{"compound": "HgSc2Se2Te2", "space_group": "C2", "system": "-1.5% biaxial strain parallel to (001)", "method": "GGA-PBEsol", "lowest ω_opt(Γ) (< 0 if imaginary) [cm^-1]": 22.54}
{"compound": "TiCuAg", "space_group": "P63/mmc", "method": "GGA-PBEsol", "longitudinal sound speed in the polycrystalline material [km/s]": 5.048, "transverse sound velocity vt of the polycrystalline aggregate [km/s]": 2.514, "Debye temperature derived from elastic moduli [K]": 343.9}
{"compound": "InGa5P5Sb", "space_group": "P3m1", "system": "+1.2% biaxial strain parallel to (0001)", "method": "r²SCAN", "out-of-plane strain ε⊥ for the (0001) orientation [%]": -0.434}
{"compound": "rutile titanium dioxide", "space_group": "P42/mnm", "system": "under +3.6% shear between [110] and [001]", "method": "LDA", "E_strained − E_unstrained [meV/atom]": 5.168, "shear stress σs [GPa]": 4.561}
{"compound": "MgZnSeS", "space_group": "P1", "system": "+1.2% biaxial strain in the (001) plane", "method": "PET-MAD-S 1.6 (machine-learned potential)", "volume per atom [Å³ per atom]": 23}
{"compound": "Sr2NbSnO6", "space_group": "I4/m", "method": "HSE06", "ΔHf [eV/atom]": -2.5}
{"compound": "Ga4SnAs2Se", "space_group": "I-42m", "method": "LDA", "ΔHf [eV/atom]": -0.3}
{"compound": "Ca3La2", "space_group": "R-3m", "method": "GGA-PBEsol", "mean density of states in a window of roughly ±0.2 eV centred on EF [states/eV per atom]": 1.404, "G_Hill [GPa]": 10.18, "VRH Young's modulus [GPa]": 26.40, "elastic constant C11 [GPa]": 40.60, "elastic constant C12 [GPa]": 18.16, "elastic constant C13 [GPa]": 7.76}
{"compound": "calcium oxide (CaO)", "space_group": "P63/mmc", "system": "+0.75% biaxial strain parallel to (0001)", "method": "WC", "calculated Eg [eV]": 3.1, "lab value": "unstrained CaO (Fm-3m): band gap = 6.9 eV (direct, from optical data)"}
{"compound": "GaAlNP", "space_group": "Pmn21", "method": "vdW-DF-C09", "remark": "doubtful: it includes the strain energy of another functional's geometry", "ΔHf [eV/atom]": -0.6}
{"compound": "ZrSi2CGe2", "space_group": "Imm2", "method": "PET-MAD-S 1.6 (machine-learned potential)", "K0 [GPa]": 96}
{"compound": "MoPt2", "space_group": "Immm", "system": "+0.8% biaxial strain in the (100) plane", "method": "HISS", "remark": "without LO-TO splitting", "maximum zone-center phonon frequency (no LO-TO splitting) [cm^-1]": 186}
{"compound": "NaCl-type barium oxide", "system": "at p = 8 GPa", "method": "r²SCAN", "volume per atom [Å³ per atom]": 20}
{"compound": "BaSrTe2", "space_group": "R3m", "method": "WC", "harmonic mean of the directional hole effective masses [mₑ]": 0.338, "relative energy E_rel (reference: P4/mmm structure) [meV/atom]": 37.39}
{"compound": "WMoS4", "space_group": "R3m", "method": "rVV10", "remark": "without LO-TO splitting", "maximum zone-center phonon frequency (no LO-TO splitting) [cm^-1]": 444}
{"compound": "GeSb2Se4", "space_group": "R-3m", "method": "LDA", "elastic constant C44 [GPa]": 40.02, "ν (Hill average)": 0.225}
{"compound": "Ga3Al3P2Sb4", "space_group": "P3m1", "system": "+1.5% uniaxial strain along [11-20]", "method": "GGA-PBEsol", "lowest ω_opt(Γ) (< 0 if imaginary) [cm^-1]": 30.04}
{"compound": "Fr2MnI2Cl4", "space_group": "I4/mmm", "method": "r²SCAN", "ρ_calc [g/cm^3]": 4.790, "⟨dNN⟩ [Å]": 2.723, "a [Å]": 8.128, "lattice constant c [Å]": 9.408, "mean nearest-neighbor distance dNN(Cl) [Å]": 2.279, "mean nearest-neighbor distance dNN(I) [Å]": 2.795}
{"compound": "Mg2Cd5Se2Te5", "space_group": "R3m", "method": "r²SCAN", "volume per atom [Å³ per atom]": 33}
{"compound": "SrBaBr2", "space_group": "R-3m", "method": "HSE06", "volume per atom [Å³ per atom]": 48}
{"compound": "Cs2ThBr5I", "space_group": "I4mm", "system": "under uniaxial strain of -0.8% in the [100] direction", "method": "r²SCAN", "volume per atom [Å³ per atom]": 42}
{"compound": "Pt2Al3", "space_group": "I4/mmm", "system": "fixed Ru2Al3 cell", "method": "GGA-PBEsol", "mean density of states in a window of roughly ±0.2 eV centred on EF [states/eV per atom]": 0.226, "Drude plasma energy ħω_p averaged over directions [eV]": 6.218, "ab-plane unscreened plasma frequency [eV]": 6.591, "c-axis Drude plasma frequency [eV]": 5.395, "directionally averaged resistivity–mean free path product [10⁻¹⁶ Ω m²]": 12.57, "in-plane ρ0 × λ (⊥ c) [10⁻¹⁶ Ω m²]": 11.68}
{"compound": "WSi", "space_group": "P4/nmm", "method": "LDA", "mean density of states in a window of roughly ±0.2 eV centred on EF [states/eV per atom]": 0.240, "Fermi-surface average of vF [10⁵ m/s]": 5.001}
{"compound": "rhombohedral bismuth telluride", "space_group": "R-3m", "system": "at p = 4.5 GPa", "method": "rVV10", "volume per atom [Å³ per atom]": 33, "lab value": "Bi2Te3 (R-3m) at ambient pressure: volume = 33.95 Å³/atom (diffraction)"}